DFT results

chromium vanadium fluoride (CrVF5) [No. 15] by r²SCAN+U => cell volume per atom 13.1 Å^3/atom
Ru2ClF5 [No. 5] by r²SCAN+rVV10 => cell volume per atom 13.4 Å^3/atom
Zr(OH)2S [No. 99] by r²SCAN+rVV10 => cell volume per atom 11.6 Å^3/atom
lithium uranium oxide (Li3U4O12) [No. 146] by r2SCAN meta-GGA => cell volume per atom 13.4 Å^3/atom
Ca6NiHg3 intermetallic [No. 71] by r2SCAN meta-GGA => cell volume per atom 28.8 Å^3/atom
nickel zirconium sulfide (NiZr2S4) [No. 8] by r2SCAN meta-GGA => cell volume per atom 19.4 Å^3/atom
Ba2CrWO6 [I4/mmm] by r²SCAN+U => cell volume per atom 13.8 Å^3/atom
manganese niobium oxide (MnNbO4) [No. 12] by r2SCAN meta-GGA => cell volume per atom 12.8 Å^3/atom
Pb2Cl3F [No. 9] by HSE06 hybrid DFT => cell volume per atom 28.3 Å^3/atom
Pt7Cu intermetallic [No. 225] by r2SCAN meta-GGA => cell volume per atom 14.9 Å^3/atom [expt.: volume 14.77 Å³/atom (diffraction)]
cubic K3AlF6 by r2SCAN meta-GGA => cell volume per atom 15.6 Å^3/atom
NaAgAs2S4 [P1] by r2SCAN meta-GGA => cell volume per atom 21.3 Å^3/atom
CaCO3 [No. 19] by DFT (PBE) => cell volume per atom 12.7 Å^3/atom [expt.: volume 12.11 Å³/atom (diffraction)]
barium copper phosphide (BaCu2P4) [No. 70] by r2SCAN meta-GGA => cell volume per atom 18.8 Å^3/atom
MnScSb2O6 [P-1] by r²SCAN+rVV10 => cell volume per atom 15.4 Å^3/atom
LiCo2S4 [Fd-3m] by r2SCAN meta-GGA => cell volume per atom 15.6 Å^3/atom
AgAsS2 [No. 9] by r2SCAN meta-GGA => cell volume per atom 21.4 Å^3/atom [expt.: AgAsS2 (R-3): volume 21.44 Å³/atom (diffraction)]
CrWO3(OH)3 [R3] by r2SCAN meta-GGA => cell volume per atom 9.6 Å^3/atom
potassium molybdenum fluoride (KMoF4) [No. 71] by r2SCAN meta-GGA => cell volume per atom 16.3 Å^3/atom
lanthanum bismuth iridium oxide (LaBiIrO6) [No. 2] by r2SCAN meta-GGA => cell volume per atom 14.4 Å^3/atom
Ni2Te3 [P63/mmc] by r2SCAN meta-GGA => cell volume per atom 21.9 Å^3/atom
NbMn2B2C [No. 65] by DFT (PBE) => cell volume per atom 9.4 Å^3/atom
ZnGeAsP [No. 24] by r2SCAN meta-GGA => cell volume per atom 21.2 Å^3/atom
ZrIBr [No. 62] by r²SCAN+rVV10 => cell volume per atom 29.4 Å^3/atom
MgMoAl4 intermetallic [No. 216] by r2SCAN meta-GGA => cell volume per atom 15.8 Å^3/atom
HgCl [P21/c] by r²SCAN+rVV10 => cell volume per atom 26.0 Å^3/atom [expt.: HgCl (I4/mmm): volume 27.35 Å³/atom (diffraction)]
GaSi2Se [No. 164] by DFT (PBE) => cell volume per atom 24.6 Å^3/atom
HfCuGe [P63/mmc], no spin by r2SCAN meta-GGA => cell volume per atom 15.8 Å^3/atom
MoCl3 [R-3] by r²SCAN+rVV10 => cell volume per atom 23.1 Å^3/atom [expt.: MoCl3 (C2/c): volume 22.32 Å³/atom (diffraction)]
yttrium platinum iodide (Y2PtI2) [No. 164] by r²SCAN+rVV10 => cell volume per atom 31.4 Å^3/atom
ytterbium vanadium oxide (Yb3VO5) [No. 130] by r²SCAN+U => cell volume per atom 13.8 Å^3/atom
PtS2O7 [No. 30] by r²SCAN+rVV10 => cell volume per atom 16.7 Å^3/atom